First-principles data

According to mBJ, O8ScV2Y [I-4m2] has a m_e* of 1.50 m0.
Experimentally, Ba2BiTaO6 (R-3) has a band gap of 3.2 eV (film, 40 nm, optical absorption). At the HSE06 level, Ba2BiTaO6 [R-3] shows a computed E_gap of 3.61 eV.